DFT results

| Crystal | Space group | System | Functional | Remark | Result | measured |
|---|---|---|---|---|---|---|
| Rb2VF4 | I4/mmm | -0.5% biaxial strain in the (001) plane | EV93 | - | magnetic moment per atom 0.00 μB/atom | - |
| Zr8Pd | I4/mmm | - | MACE-MPA-0 (machine-learned potential) | - | lowest optical phonon frequency at Γ (imaginary shown as negative) -44.88 1/cm | - |
| La3YCo4 | Imm2 | - | DFT (r2SCAN) | - | theoretical energy band gap 0.00 eV | - |
| MnRuNiAl | F-43m | - | PET-OMat-S (machine-learned potential) | - | bulk modulus B_0 191 GPa | - |
| AlB4N5 | I-4 | at 2 GPa | DFT (r2SCAN) | - | lowest optical phonon frequency at Γ (imaginary shown as negative) 467.4 1/cm; direction-averaged lattice contribution to the thermal conductivity at 300 K 181.2 W/m-K; phonon thermal conductivity κ_ph in the plane normal to c at 300 K 181.6 W/m-K; lattice thermal conductivity in the c direction at 300 K 180.4 W/m-K; average lattice thermal conductivity of the isotopically pure crystal at 300 K 197.2 W/m-K | - |
| SiGe | P63/mmc | - | DFT (LDA) | - | electronic DOS in a window of about ±0.2 eV centered on the Fermi energy 0.339 states/eV per atom; average v_F 11.74 10⁵ m/s; energy difference ΔE with respect to the zincblende phase 277.9 meV per atom | - |
| Zr4S3Se2Te3 | P3m1 | on the lattice of Mo4S3Se2Te3 | HISS | - | theoretical energy band gap 0.00 eV | - |
| Na2SnZrSe3S | Pm | - | DFT (r2SCAN) | - | average nearest-neighbor distance around Se (CN = 6) 2.914 Å; average nearest-neighbor distance around S (CN = 6) 2.868 Å | - |
| CsCu2BiCl6 | R-3 | -1% uniaxial strain along [0001] | DFT (r2SCAN) | - | a-axis lattice constant 6.901 Å; lattice constant c 24.15 Å; mass density 3.409 g cm⁻³; average nearest-neighbor distance 2.397 Å; shortest bond length from Cu to its first coordination sphere 2.220 Å; maximum distance from Cu to its first-shell neighbors 2.220 Å | - |
| MnFe2Ni | R-3m | - | DFT (PBEsol) | doubtful; without LO-TO splitting | highest optical phonon frequency at Γ 272 1/cm | - |
| ordered ZnS0.5Te0.5 | P3m1 | +3% uniaxial strain along [11-20], other dimensions held | DFT (PBEsol) | without LO-TO splitting | highest optical phonon frequency at Γ 315 1/cm | - |
| wurtzite beryllium telluride | - | - | DFT (PBEsol) | - | formation enthalpy -0.34 eV/atom | - |
| Ca6Se3S2 | C2/m | - | DFT (LDA) | doubtful: it includes the strain energy of another functional's geometry | formation enthalpy -1.93 eV/atom | - |
| Pd3Cu5 | Cmmm | +2.4% uniaxial strain along [001], other dimensions held | MEAM (force field) | - | total energy per atom referenced to zero strain 4.227 meV per atom; uniaxial stress σ (positive in tension) 4.456 GPa | - |
| ThCr2Si2-type SrCo2Si2 | - | -0.5% biaxial strain in the (001) plane | DFT (r2SCAN) | - | lowest optical phonon frequency at Γ (imaginary shown as negative) 154.1 1/cm | - |
| L10 manganese aluminum | - | +1% uniaxial strain along [100] | DFT (PBEsol) | - | electronic DOS in a window of about ±0.2 eV centered on the Fermi energy 0.545 states/eV per atom; average v_F 4.553 10⁵ m/s; electron spin polarization in an energy window around E_F -40.59 %; maximum local spin moment 2.304 μB; total energy per atom referenced to zero strain 0.869 meV per atom; uniaxial stress σ (positive in tension) 2.049 GPa | unstrained MnAl (τ, P4/mmm): ordered moment 1.94 μB (for Mn) |
| Hf2Ta3VC4 | C2 | - | PET-MAD-S 1.6 (machine-learned potential) | - | formation enthalpy -0.80 eV/atom | - |
| ordered CsPbI2Cl0.5Br0.5 | Amm2 | - | DFT (PBEsol) | - | average volume per atom 43.2 Å³/atom | - |
| CrPt4 | I4/m | - | DFT (r2SCAN) | not the ground state | magnetic moment per atom 0.56 μB/atom | - |
| CoPt8 | I4/mmm | - | EAM (force field) | - | lowest optical phonon frequency at Γ (imaginary shown as negative) 82.07 1/cm | - |
| TaNi2 | I4/mmm | - | r2SCAN+rVV10 | - | average volume per atom 12.8 Å³/atom | volume 13.23 Å³/atom (diffraction) |
| YInI4 | C2/m | - | rVV10 | doubtful | electron band mass 0.86 m0 | - |
| Ca4SnP | P4/mmm | - | DFT (PBEsol) | - | elastic stiffness c33 84.51 GPa; elastic stiffness c44 16.15 GPa; direction-averaged Drude plasma frequency 2.367 eV; in-plane Drude plasma frequency 2.199 eV; bare c-axis plasma frequency ω_p,c 2.672 eV; ρ_0λ averaged over transport directions 33.55 10⁻¹⁶ Ω m² | - |
| RbLi2ScAs2 | P-3m1 | - | MACE-MPA-0 (machine-learned potential) | - | elastic stiffness c44 15.94 GPa; isotropic Poisson ratio (VRH) 0.256; longitudinal acoustic velocity (polycrystalline average) 4.184 km s⁻¹; isotropic aggregate V_S 2.396 km s⁻¹; θ_D^el 276.9 K | - |
| ZrNiGe half-Heusler | - | - | hybrid DFT (HSE06) | - | bulk modulus B_0 152 GPa | - |
| CaAg3Ga2 | Cmmm | -1% biaxial strain in the (001) plane | hybrid DFT (HSE06) | without LO-TO splitting | highest optical phonon frequency at Γ 226 1/cm | - |
| Al3BP3As | Pmm2 | -1% biaxial strain in the (001) plane | PET-OMat-S (machine-learned potential) | - | average volume per atom 18.6 Å³/atom | - |
| TaRh2 | P6_3/mmc | - | DFT (PBEsol) | - | formation enthalpy -0.50 eV/atom | - |
| YZr2N3 | P-3m1 | - | DFT (PBEsol) | - | electronic DOS in a window of about ±0.2 eV centered on the Fermi energy 0.265 states/eV per atom; Voigt–Reuss–Hill shear modulus 159.0 GPa; Hill-averaged Young's modulus 389.2 GPa; elastic stiffness c11 435.7 GPa; elastic stiffness c12 120.8 GPa; elastic stiffness c13 144.6 GPa | - |
| rock-salt NaBr | Fm-3m | - | DFT (LDA) | - | average volume per atom 24.6 Å³/atom | volume 26.64 Å³/atom (diffraction) |
| NiCu | Pm-3m | - | WC | - | average volume per atom 10.9 Å³/atom | - |
| LaMn2Si2 | I4/mmm | - | PBEsol+DMFT | - | largest lasting magnetic moment of any d shell in the paramagnetic regime 2.319 μB; largest unscreened (instantaneous) d-shell local moment 2.862 μB | - |